DFT results

(100) tetragonal cesium zinc tin telluride Cs2ZnSnTe4 surface (space group #121), 18.0 Å thick film by DFT-LDA (remark: doubtful: it includes the strain energy of another functional's geometry) → surface energy per unit area 0.23 J/m^2
trigonal intermetallic FeCo7Ni2 (space group #156), ruthenium substituting for cobalt (site 2 of 7), 14.3% Ru-doped by DFT-LDA → density of states N(E) averaged over approximately EF ± 0.4 eV 1.268 states/eV per atom, spin polarization near the Fermi level -29.01 %, cell spin magnetic moment 12.35 μB, maximum site-projected spin moment 2.300 μB
cubic manganese cobalt germanide Mn2CoGe (space group #216), ruthenium substituting for cobalt, 1 in every 8 substituted by r2SCAN meta-GGA (remark: doubtful: the cells may be in different spin or electronic states, so their differences needn't come from the stated change) → ΔE_sub -1.16 eV
(110) monoclinic Pb2SeTe surface (space group #10), 11.5 Å thick film by DFT-LDA (remark: doubtful: it includes the strain energy of another functional's geometry) → surface energy per unit area 0.51 J/m^2
(110) orthorhombic intermetallic LaIr2Al3 surface (space group #63), 18.5 Å thick film by HSE12 → computed electronic band gap 0.00 eV
triclinic Sr2GeAsSb (space group #2) by SG4 → density of states N(E) averaged over approximately EF ± 0.4 eV 0.193 states/eV per atom
triclinic CrGe2F6 (space group #2), 2D slab, 2 monolayers by LDA+U → electron effective mass 1.26 m₀
CaZnOS (space group P63mc), (11-20) surface, 7.5 Å film by GGA-PBEsol → surface energy per unit area 0.79 J/m^2
(10-10) trigonal intermetallic Mg3Y2Au4 surface (space group #164), 8.2 Å thick film by r2SCAN meta-GGA (remark: doubtful: the cells may differ in a second way, such as a distortion that only some of them made, so their differences needn't come from the stated change) → surface energy per unit area 1.07 J/m^2
orthorhombic gallium aluminum antimonide Ga2AlSb3 (space group #25), magnesium substituting for gallium (site 2 of 3), 6.25% Mg-doped by HSE06 hybrid DFT → computed largest gap near EF 0.924 eV, computed HOMO-LUMO gap 0.000 eV
aluminium arsenide (AlAs), (110) surface plane, 6.0 Å thick film by PBE0@PBE → computed electronic band gap 1.64 eV; vs measured: bulk AlAs (F-43m): band gap 2.16 eV
(110) tetragonal beryllium zinc telluride BeZnTe2 surface (space group #122), 4.1 Å thick film by PET-OMAD-S+D3(BJ) (machine-learned potential) → surface energy per unit area 0.60 J/m^2
trigonal Ge4Si5C3 (space group #156), bismuth substituting for germanium (site 1 of 4), 1 in every 12 substituted by HSE06 hybrid DFT → ΔE_sub 0.99 eV
Au2GeSb (space group R-3m), neutral Sb vacancy, 28-atom cell, from the pure elements by MS-PBEl (remark: doubtful: it includes the strain energy of another functional's geometry) → formation enthalpy 1.69 eV
tetragonal niobium molybdenum oxide NbMoO4 (space group #119) by GGA-PBEsol → C33 296.3 GPa, C44 49.36 GPa, ν_VRH 0.275, longitudinal sound speed in the polycrystalline material 7.480 km s⁻¹, polycrystalline shear wave velocity 4.167 km s⁻¹, Debye characteristic temperature from elastic data 619.5 K
RuCo2Ni2RhAl6 (space group Pmm2) by HISS → magnetic moment 0.18 μ_B/atom
(110) tetragonal intermetallic Ca3Mg4Sc surface (space group #123), 8.0 Å thick film by r2SCAN+D3(BJ) → work function 3.29 eV
tetragonal intermetallic Cu9GaAl2 (space group #123), silicon substituting for aluminum, 1 in every 8 substituted by r2SCAN+SOC → density of states N(E) averaged over approximately EF ± 0.4 eV 0.277 states/eV per atom
TaMo2S6 (space group Cm) by r2SCAN+D3(BJ)-ATM → ΔHf -1.13 eV/atom
tetragonal Mo4Ge3Si5 (space group #99), neutral missing silicon atom (site 2 of 5), 48-atom cell, chemical potentials of the pure elements by GGA-PBEsol → formation enthalpy 2.39 eV
La3Rh2InGa2 (space group Amm2) by SevenNet-0 (machine-learned potential) → polycrystalline shear modulus in the Voigt-Reuss-Hill approximation 12.17 GPa, Hill Young's modulus EH 34.27 GPa, Γ-point frequency of the computational cell's topmost phonon branch 147.5 cm^-1, formation energy referenced to the P-62m phases of La3Rh2In3 and La3Rh2Ga3 -2.139 meV atom⁻¹, ν_VRH 0.408, longitudinal sound speed in the polycrystalline material 3.259 km s⁻¹
TaIr (space group P4/mmm) by rVV10 → density of states N(E) averaged over approximately EF ± 0.4 eV 0.748 states/eV per atom
orthorhombic barium zinc oxysulfide (BaZnOS) (space group #29) by SevenNet-l3i5 (machine-learned potential) → atomic volume 22.1 Å³/atom; vs measured: BaZnOS (Cmcm): volume 19.47 Å³/atom (240 K, diffraction)
monoclinic intermetallic Sr2Pd2In3 (space group #12), cadmium substituting for indium (4-fold site), 1 in every 12 substituted by r2SCAN meta-GGA → a-axis lattice constant 11.13 Å, b lattice parameter 4.492 Å, lattice parameter c 7.889 Å, ⟨d⟩ from the doped site to its 4 NNs 2.785 Å, volume change per atom -0.258 %